We ran r²SCAN+D3(BJ) on CSe2 [R-3c] (1 GPa) and found that its threshold energy for strong absorption (10 per micrometer) is 2.461 eV, its reflectance at 589 nm is 27.92 %, its n at 589 nm is 3.241, its Im(ñ) at 589 nm is 0.019, its n at 193 nm is 1.370 and its Im(ñ) at 193 nm is 0.502.
When In2Al3AsBi4 [R3m] is calculated with PBEsol+D3(BJ), the formation energy is 0.14 eV atom⁻¹.
When Al3CuLiNiY3 [P-62c] is calculated with CHGNet 0.3.0 (machine-learned potential), the mean atomic volume is 19.6 Å³ per atom.
When Sb6MoO12 [R-3] is calculated with PBEsol0, the lowest zone-centre optic mode frequency (negative when imaginary) is 62.36 cm^-1.
We ran mBEEF on LiSbO2 [P4/nmm] and found that its mean atomic volume is 13.7 Å³ per atom.
We ran PBEsol on Al2Ga3N2Sb3 [Cm] and found that its formation energy is -0.13 eV atom⁻¹.
When Ni3S [C2/m] (5 GPa) is calculated with r2SCAN, the mean atomic volume is 11.3 Å³ per atom.
When Ni2MoZrSi4 [P4mm] is calculated with HSE06 (remark: doubtful: it includes the strain energy of another functional's geometry), the formation energy is -0.57 eV atom⁻¹.
When CoAlNbTi3 [Amm2] is calculated with r2SCAN, the formation energy is -0.20 eV atom⁻¹.
When Cs2InH5 [P4/mmm] (+2% uniaxial strain along [110]) is calculated with PBEsol, the average electron effective mass is 0.39 mₑ.
We ran PBEsol on NiPt2Fe3Mn2 [Pmm2] (3 GPa) (remark: not the ground state; doubtful: it relaxed to a cell whose proportions differ from the given one's by over 8%) and found that its electronic DOS in a window of about ±0.2 eV centered on the Fermi energy is 1.037 states/eV per atom, its spin polarisation in the vicinity of the Fermi level is 17.75 % and its highest spin magnetic moment among all atomic sites is 2.187 μ_B.
When HfAg2SO6 [Fm-3m] (5 GPa) is calculated with HSE06, the calculated minimum vertical band gap is 4.500 eV and the reciprocal of the direction-averaged inverse hole effective mass is 2.448 mₑ.
We ran PBEsol on Ta4Hf5 [P-3m1] and found that its single-crystal elastic constant C33 is 223.2 GPa, its single-crystal elastic constant C44 is 40.95 GPa, its Voigt-Reuss-Hill Poisson ratio ν_VRH is 0.361, its isotropic aggregate V_P is 3.565 km/s, its v_t (polycrystal) is 1.663 km/s and its Debye temperature from elastic constants is 206.5 K.
When ZrPtSe3Te [Cm] (at 1.5 GPa) is calculated with TM, the calculated electronic band gap is 0.00 eV.
When AgRu7 [Fmm2] is calculated with PET-OMat-S (machine-learned potential), the compression modulus is 260 GPa.
We ran HSE06 on WSi [P213] (uniaxially strained by +4.5% along [111]) and found that its electronic DOS in a window of about ±0.2 eV centered on the Fermi energy is 0.399 states/eV per atom.
We ran PET-OMat-S (machine-learned potential) on Zn3Co2MgSi2 [P3m1] and found that its formation energy is -0.25 eV atom⁻¹.
We ran PBEsol on Al3Mn [P42/mnm] (ε_biax = +1.6% in the (001) plane) and found that its electronic DOS in a window of about ±0.4 eV centered on the Fermi energy is 0.385 states/eV per atom, its spin polarisation in the vicinity of the Fermi level is 12.33 %, its highest spin magnetic moment among all atomic sites is 0.980 μ_B, its energy relative to the unstrained structure is 3.557 meV/atom and its half-trace of the in-plane stress tensor (compression negative) is 2.284 GPa.
When Ga4LaCa [F-43m] is calculated with HSE06 (remark: without LO-TO splitting), the highest phonon wavenumber at q = 0 (without LO–TO splitting) is 209 cm^-1.
We ran HSE06 on Zn7PbO8 [P3m1] (biaxially strained by +4.5% in the (0001) plane, cell otherwise fixed) and found that its calculated electronic band gap is 2.04 eV.
We ran HSE06 on AlRhIrTi [I-4m2] and found that its calculated electronic band gap is 0.00 eV.
We ran PBEsol on AlCoRhMn [P-42m] and found that its formation energy is -0.43 eV atom⁻¹.
When FeMo4W5 [P4/mmm] (in the unit cell of Nb5Mo4Fe) is calculated with PBEsol, the electronic DOS in a window of about ±0.2 eV centered on the Fermi energy is 0.611 states/eV per atom, the spin polarisation in the vicinity of the Fermi level is -1.72 % and the highest spin magnetic moment among all atomic sites is 2.067 μ_B.
We ran HSE06 on TeO2 [Fdd2] and found that its calculated minimum vertical band gap is 5.061 eV. Experiment gives TeO2 (alpha-TeO2 (paratellurite), P41212) a smallest direct gap of 3.79 eV (powder, diffuse reflectance spectroscopy).
When cubic perovskite NbNaO3 is calculated with PBEsol+U, the calculated electronic band gap is 1.63 eV. As measured, it has a band gap of 3.29 eV (cubic perovskite).
We ran PBEsol on Pd3Ni3V2 [Fmmm] and found that its isotropic aggregate V_P is 5.976 km/s, its v_t (polycrystal) is 3.186 km/s and its Debye temperature from elastic constants is 455.6 K.
We ran MACE-MPA-0 (machine-learned potential) on Cu2Ga2STe3 [P1] (P1 order with 50% unlike pairs) and found that its mean atomic volume is 25.9 Å³ per atom.
We ran PBEsol on TiHf2VO8 [C222] and found that its calculated electronic band gap is 0.00 eV.
When ZnCoRhTa [F-43m] is calculated with TM, the electronic DOS in a window of about ±0.2 eV centered on the Fermi energy is 0.402 states/eV per atom, the average band velocity magnitude at E_F is 3.010 10⁵ m/s, the spin polarisation in the vicinity of the Fermi level is 91.69 % and the highest spin magnetic moment among all atomic sites is 0.954 μ_B.
When Pt14VNb [Imm2] is calculated with r2SCAN, the mean atomic volume is 15.3 Å³ per atom.
We ran HSE06 on MoNb4Si3C8 [P3m1] (ε_biax = -1.6% in the (0001) plane) and found that its calculated electronic band gap is 0.00 eV.
We ran r2SCAN on Sn3Zn5La2 [P-4m2] (in the unit cell of La2Zn5Ga3) and found that its mean nearest-neighbor separation is 2.650 Å and its mean radius of the first coordination shell around the tin site is 2.718 Å.